DFT results

rock-salt RbCl (Fm-3m) was studied in PBE+D3, where its volume equals 38.4 Å³ per atom. In the lab, it shows a volume of 35.63 Å³/atom (diffraction).
zincblende SeZn (+0.5% biaxial strain in the (001) plane) was studied in PBEsol, where its volume equals 22.5 Å³ per atom. When unstrained SeZn (F-43m) is measured, the volume is 22.76 Å³/atom (diffraction).
ordered Hf0.25Zr0.5Ti0.25O2 (C222) (-0.8% uniaxial strain along [001]) was studied in r2SCAN, where its energy relative to the unstrained cell equals 0.359 meV/atom and its uniaxial stress, positive in tension equals -1.051 GPa.
TiVGeSi3 (C2) (+0.8% uniaxial strain along [001]) was studied in PBE, where its longest distance from Ti to its first shell of neighbours equals 2.809 Å and its mean transverse strain equals -0.166 %.
Within r2SCAN, Sn2STe (P4/mmm) is found to have a density of 5.730 g/cm³, a mean distance to the nearest neighbour of 3.063 Å, a lattice constant a of 4.331 Å, a lattice constant c of 6.134 Å and a mean distance from the Sn site to its 6 nearest neighbours of 3.064 Å.
Within r2SCAN, Cl3CsNi (P6_3/mmc) (+1.2% uniaxial strain along [0001]) is found to have a volume of 26.9 Å³ per atom. Measurements on unstrained Cl3CsNi (P63/mmc) find a volume of 25.93 Å³/atom (100 K, diffraction).
Within PBEsol, NiAs-type MnSe (P63/mmc) (-2% biaxial strain in the (0001) plane) is found to have a net magnetic moment of 0.00 μB per atom.
K2O9Si4 (P-1) (-2.4% uniaxial strain along [100], other dimensions held) was studied in PBEsol, where its mean distance to the nearest neighbour equals 1.745 Å, its shortest distance from K to its first shell of neighbours equals 2.630 Å and its longest distance from K to its first shell of neighbours equals 3.059 Å.
NiRu (P4/mmm) was studied in r2SCAN, where its volume equals 12.1 Å³ per atom.
MoO9W2 (Cmmm) (-4.5% biaxial strain in the (001) plane, other dimensions held) was studied in PBEsol, where its energy relative to the unstrained cell equals 97.36 meV/atom and its mean in-plane stress, positive in tension equals -24.59 GPa.
Within GW (G0W0@PBEsol), lonsdaleite (C) (P6_3/mmc) (at 4 GPa) is found to have a calculated band gap of 4.44 eV. In the lab, C (phase not stated) at ambient pressure shows a band gap of 5.5 eV (indirect).
vacancy-ordered double perovskite Cl6Cs2Sn was studied in r2SCAN, where its lattice constant a equals 10.46 Å, its density equals 3.470 g/cm³, its mean distance to the nearest neighbour equals 2.731 Å, its shortest distance from Cl to its first shell of neighbours equals 2.454 Å and its longest distance from Cl to its first shell of neighbours equals 2.454 Å. Experimentally, it has a = 10.372 Å (cubic vacancy-ordered perovskite, powder XRD).
cubic Cs3Sb was studied in PBE, where its volume equals 51.1 Å³ per atom.
cotunnite-type H2Mg was studied in LDA, where its calculated band gap equals 1.62 eV.
AuInSb2 (R3m) was studied in PBE, where its density of states within about 0.2 eV of the Fermi level equals 0.660 states/eV per atom and its mean Fermi velocity equals 5.732 10⁵ m/s.
Within PBE+D3(BJ), Bi3SbTe6 (R3m) (+0.5% biaxial strain in the (001) plane) is found to have a calculated band gap of 0.15 eV.
CsCl-type BiTh (on the lattice of ThSb) was studied in PBEsol, where its density of states within about 0.2 eV of the Fermi level equals 0.974 states/eV per atom and its mean Fermi velocity equals 4.118 10⁵ m/s.
Within WC, alpha-AlC2Ti3 is found to have a volume of 12.6 Å³ per atom.
Within PW91, CLuNi2P2 (I4/mmm) (remark: doubtful: it includes the strain energy of another functional's geometry) is found to have a formation energy of -0.50 eV per atom.
Within SevenNet-l3i5 (machine-learned potential), Ge2SnTe3 (I4/mmm) is found to have a volume of 29.2 Å³ per atom.
CoIrNi6Si8 (Pm) was studied in LAK (remark: doubtful: it includes the strain energy of another functional's geometry), where its formation energy equals -0.35 eV per atom.
MnS (R-3m) (-0.75% biaxial strain in the (0001) plane) was studied in PET-OMat-S (machine-learned potential), where its volume equals 15.2 Å³ per atom. In the lab, unstrained MnS (F-43m) shows a volume of 21.95 Å³/atom (diffraction).
Within WC, BaBr6Pb (R-3m) is found to have a volume of 33.6 Å³ per atom.
Within PBEsol, AgCl2Li (R-3m) (-0.8% uniaxial strain along [1-100]) is found to have a volume of 18.4 Å³ per atom.